First-principles data

With r2SCAN, we obtain for zirconium dodecaboride (ZrB<sub>12</sub>) (Fm-3m, no. 225) ((111) biaxial strain, ε = +1.2%) an atomic volume of 8 A^3/atom. In the lab, unstrained ZrB12 (Fm-3m) shows a volume of 7.81 Å³/atom (140 K, diffraction).
Calculations on NpCuNO (P4/nmm, no. 129) with PBEsol yield an atomic volume of 11 A^3/atom.
With r2SCAN, we obtain for Mg<sub>2</sub>RuH<sub>6</sub> (Fm-3m, no. 225) (-1% strain applied along the [111] axis) an atomic volume of 8 A^3/atom.
Calculations on Tl2MgFCl3 (Immm) with PBEsol yield an atomic volume of 23 A^3/atom.